Computed values

We ran HSEsol on SnCu₂BaSe₄ [Ama2] and found that its calculated lowest direct bandgap is 1.363 eV. When it is measured, the band gap is 1.72 eV (powder).
When chalcopyrite GaAgS₂ (-1% biaxial strain in the (001) plane) is calculated with DFT (PBE), the calculated lowest direct bandgap is 0.933 eV. As measured, unstrained GaAgS2 (chalcopyrite, I-42d) has a band gap of 2.6 eV (direct, approximate).